| Compound | Symmetry | System | Functional | Remark | Result | expt. |
|---|---|---|---|---|---|---|
| ZnHfO$_3$ | R3c | - | MACE-MPA-0 (machine-learned potential) | doubtful | elastic constant C$_{44}$ 92.19 GPa; ν$_{VRH}$ 0.299; polycrystalline P-wave velocity 6.134 km s⁻¹; transverse sound velocity v$_t$ of the polycrystalline aggregate 3.287 km s⁻¹; elastic-constant Debye temperature T$_D$ 476.5 K | - |
| Y$_3$Si$_2$F | P$\bar{4}$m2 | - | DFT-LDA | - | density of states within about 0.4 eV of the Fermi energy 0.684 states/eV per atom | - |
| ordered In$_{0.5}$Ga$_{0.5}$Sb | Cm | neutral Sb on the In site (SbIn), simulation box of 36 atoms | DFT (PBE) | - | density of states within about 0.4 eV of the Fermi energy 0.405 states/eV per atom | - |
| Nb$_3$AsP$_2$ | Imm2 | (010) facet, 5.1 Å thick film | AM05 | doubtful: it includes the strain energy of another functional's geometry | E$_{surf}$ 2.7 J/m² | - |
| Y$_2$ScGaN$_4$ | R3m | (11$\bar{2}$0) facet, 4.9 Å thick film | PET-OMAD-S (machine-learned potential) | - | E$_{surf}$ 2.3 J/m² | - |
| wurtzite AlAs | P63mc | Se substituting for As, 1 in 18 | SCAN | - | calculated largest spacing between adjacent energy levels near the Fermi level 1.862 eV; calculated ε(lowest unoccupied) − ε(highest occupied) 0.000 eV | undoped AlAs (F-43m): band gap 2.16 eV |
| ordered Ga$_{0.5}$In$_{0.5}$P | Pm | - | MACE-MPA-0 (machine-learned potential) | - | atomic volume 24 A^3/atom | - |
| Y$_2$ScTl$_9$ | P$\bar{3}$m1 | - | PW91 | - | density of states within about 0.4 eV of the Fermi energy 0.517 states/eV per atom | - |